Compound  Symmetry  Functional  Remark  ΔE_f [eV atom⁻¹]  experimental value
chalcopyrite copper thiogallate  I4̄2d  DFT-PBE  -  -0.59  -
HfAg intermetallic  P4/nmm  SCAN  -  -0.14  -
alpha-moly disilicide  -  revPBE+D3  -  -0.74  formation enthalpy = -131 kJ/mol (298 K, thermochemical tables)
MnGa4  Im-3m  RPBE  -  -0.17  -
LaIr2  Fd-3m  BEEF-vdW  -  -0.74  -
neodymium ditelluride  P4/nmm  DFT-r2SCAN  -  -1.47  -
thallium lead telluride Tl₄PbTe₃  I4/mcm  BLYP  -  -0.37  -
Pd₂Al intermetallic  Pnma  r²SCAN0  -  -1.01  -
copper indium ditelluride  I4̄2d  r²SCAN0  -  -0.51  formation enthalpy = -107.1 kJ/mol
otavite (cadmium(II) carbonate)  -  MACE-MPA-0 (a learned potential that was trained on PBE), at its own relaxed structure and not DFT's  -  -1.28  formation enthalpy = -750.6 kJ/mol
C15 HfCo₂  -  DFT (LDA)  -  -0.46  formation enthalpy = -118.2 kJ/mol (298 K, direct synthesis calorimetry)
CaF2-type cobalt disilicide  -  r²SCAN-L  -  -0.34  formation enthalpy = -24.6 kcal/mol (298 K)
LaFe4Sb12  Im-3  HSE06+D3  -  -0.17  -
FeB-type YPt  Pnma  PBE+D3  -  -1.23  formation enthalpy = -208 kJ/mol (powder, direct synthesis calorimetry at 1473 K)
trigonal dilithium hexafluorozirconate  -  PBE0  -  -3.59  -
calcium zinc phosphide CaZn₂P₂  P3̄m1  vdW-DF3-opt2  -  -0.74  -
HgSO4  Pmn21  r²SCAN0  -  -1.18  formation enthalpy = -704.2 kJ/mol (orthorhombic, 298 K)
1T-TiS2  P-3m1  r²SCAN+D4  -  -1.52  formation enthalpy = -407 kJ/mol (powder, thermochemical tables of Kubaschewski et al.)
layered perovskite strontium pyroniobate  Cmc2₁  revPBE+D3  -  -2.88  -
Bi₄O₃(BO₃)₂  P2₁/c  r²SCAN, corrected for spin-orbit coupling  -  -1.64  -
barium manganese phosphide BaMn₂P₂  I4/mmm  r²SCAN+D3  -  -1.07  -
tin hexaselenohypodiphosphate  P2₁/c  optB88-vdW  -  -0.25  -
molybdenum(III) bromide  Pmmn  PET-OMat (a learned potential that was trained on PBE), at its own relaxed structure and not DFT's  in space group P6_3/mcm  -0.58  MoBr3 (phase not stated): formation enthalpy = -0.736 eV/atom (298 K)
CsGdCdSe3  Cmcm  revPBE  -  -1.36  -